Computed values

At the PBEsol+DMFT level, K2MnH6 in Fm-3m, #225 shows a largest lasting moment of a d shell in the paramagnet of 3.265 μB and a largest instantaneous moment of a d shell of 3.422 μB.

At the HSE03 level, selenium on the silicon site in tetragonal silicon disulfide in I-42d, #122 (site fraction 1/8) shows a theoretical gap between filled and empty levels of 1.213 eV.

At the r²SCANh level, chalcopyrite CuBS2 shows a theoretical widest gap near the Fermi level of 2.603 eV and a theoretical gap between filled and empty levels of 2.603 eV. When it is measured, the optical gap is 3.61 eV (at an unstated temperature, by diffuse reflectance, on a powder).

According to r²SCAN, ordered Sc4FeIn1.5Ga1.5 in I4/mmm, #139 has a formation energy of -0.43 eV per atom.

At the PBEsol level, Ba3Zn2Sn2Pb2 in Cm, #8 shows a density of 6.800 g/cm³, a mean distance to the nearest neighbour of 2.945 Å, a lattice constant a of 12.90 Å, a lattice constant b of 4.758 Å, a lattice constant c of 9.596 Å and a β of the conventional cell of 97.81 °.

According to AM05, the (0 0 1) facet of VW in Fd-3m, #227 (12.2 Å slab) has a density of states within about 0.2 eV of the Fermi level of 1.019 states/eV per atom, a spin polarisation near the Fermi level of 27.97 % and a largest spin moment on one atom of 1.839 μB.

According to HSE06, magnesium on the calcium site in ordered Ba0.5Ca0.5PtGa in P-3m1, #164 (site fraction 1/4) has a substitution energy of 0.32 eV.

According to SevenNet-0 (machine-learned potential), a neutral rhodium vacancy in Fe7Rh in Im-3m, #229 (supercell of 32 atoms, under rhodium-rich conditions) has a formation energy of 2.82 eV.

According to HSE06, the (010) surface of Co7Ga3 in C2/m (6.0 Å film) (remark: doubtful: the cells may be in different spin or electronic states, so their differences needn't come from the stated change) has a density of states within about 0.2 eV of the Fermi level of 0.211 states/eV per atom, a spin polarisation near the Fermi level of 45.68 % and a largest spin moment on one atom of 2.175 μB.

At the TM level, Hf3NbRh12 in Im-3m, #229 shows a density of states within about 0.4 eV of the Fermi level of 0.803 states/eV per atom.

At the PET-OMAD-S (machine-learned potential) level, the (010) surface of Ca2Cu2Sn in C2/c (11.2 Å film) shows a surface energy of 0.78 J/m².

According to r²SCAN, the (1 1 0) facet of V2Rh3 in Immm, #71 (8.6 Å slab) has a theoretical band gap of 0.00 eV.

At the PBEsol level, the (0 0 1) facet of rubidium metaphosphate (RbPO3) in P21/c, #14 (12.0 Å slab) shows a surface energy of 0.22 J/m².

At the PET-OMat-S (machine-learned potential) level, PtGaAl4 in I41/amd, #141 shows a volume of 17.9 Å³ per atom.

According to MACE-MPA-0 (machine-learned potential), Co3CuAl4 in P4/mmm has a formation energy of -0.51 eV per atom.

At the HSE06 level, neutral platinum on the palladium site (site 2 of 7) in PtPd14Bi in Amm2, #38 (32-atom simulation cell, with respect to the elemental phases) (remark: doubtful: it includes the strain energy of another functional's geometry) shows a formation energy of 0.03 eV.

According to r²SCAN, Sr4Ni4Sb3AsN2 in P1, #1 has a density of 5.932 g/cm³, a mean distance to the nearest neighbour of 2.241 Å, a lattice constant a of 6.453 Å, a lattice constant b of 6.474 Å, a lattice constant c of 8.200 Å and a mean distance from As to its 3 nearest neighbours of 2.377 Å.

At the LDA level, spinel nickel germanate shows a largest spin moment on one atom of 1.546 μB. When it is measured, the ordered moment is 2.2 μB (spinel, for Ni, neutron diffraction).

According to mBEEF, antimony on the mercury site in Li2HgBr4 in P-42m, #111 (site fraction 1/4) has a net spin moment of the cell of 0.996 μB and a largest spin moment on one atom of 0.333 μB.

According to HSE06+D3, iodine on the selenium site (site 1 of 3) in ordered SiS0.5Se1.5 in Cm, #8 (site fraction 1/24) has a lattice constant a of 11.93 Å, a lattice constant b of 5.789 Å, a lattice constant c of 5.781 Å, a mean distance from the doped site to its 2 nearest neighbours of 2.677 Å and a change in volume per atom of 1.293 %.

According to r²SCAN, the (0 1 0) facet of ordered TiNiGe0.5Si0.5 in Pmc21, #26 (21.1 Å slab) has a mean distance to the nearest neighbour of 2.400 Å, a distance between the film's outermost nuclei of 19.77 Å and a shortest distance between two atoms of 2.253 Å.

According to HISS, tellurium on the antimony site in Ga3NPSb in C2, #5 (site fraction 1/5) has a density of states within about 0.4 eV of the Fermi level of 0.105 states/eV per atom.

At the r²SCAN level, Ba5Sr4Ca4 in P-1, #2 shows a lattice constant a of 4.955 Å, a lattice constant b of 12.31 Å and a lattice constant c of 12.31 Å.

According to PBEsol, a (010) slab of Ta3Al (film thickness ~10 Å, plane indexed on the ordered lattice, In replacing the outermost Al atoms) has a density of states within about 0.2 eV of the Fermi level of 0.950 states/eV per atom.